rock salt KH was studied in PBEsol, where its ν (Hill average) equals 0.201, its polycrystalline longitudinal sound velocity equals 4.455 km s⁻¹, its S-wave velocity of the polycrystalline material equals 2.724 km s⁻¹ and its Debye characteristic temperature from elastic data equals 321.2 K. rock salt CaSe was studied in PBEsol, where its ν (Hill average) equals 0.228, its polycrystalline longitudinal sound velocity equals 5.019 km s⁻¹, its S-wave velocity of the polycrystalline material equals 2.980 km s⁻¹ and its Debye characteristic temperature from elastic data equals 334.4 K. half-Heusler NiLuSb was studied in PBEsol, where its ν (Hill average) equals 0.241, its polycrystalline longitudinal sound velocity equals 4.445 km s⁻¹, its S-wave velocity of the polycrystalline material equals 2.597 km s⁻¹ and its Debye characteristic temperature from elastic data equals 317.4 K. Experimentally, NiLuSb (F-43m) has a longitudinal speed of sound of 4.5 km/s (polycrystal, 295 K, ultrasonic pulse measurement) and a transverse speed of sound of 2.585 km/s (polycrystal, 295 K, ultrasonic pulse measurement). Within PBE, rock salt NaF [Fm3̄m] is found to have a ν (Hill average) of 0.231, a polycrystalline longitudinal sound velocity of 5.633 km s⁻¹, a S-wave velocity of the polycrystalline material of 3.330 km s⁻¹ and a Debye characteristic temperature from elastic data of 465.8 K. When it is measured, the Poisson's ratio is 0.233 (298 K, adiabatic, Hill average of single-crystal elastic constants, ultrasonic), the longitudinal speed of sound is 5.66 km/s (rock salt, polycrystal), the transverse speed of sound is 3.33 km/s (cubic, single crystal, 298 K) and the Debye temperature is 492 K (cubic, single crystal).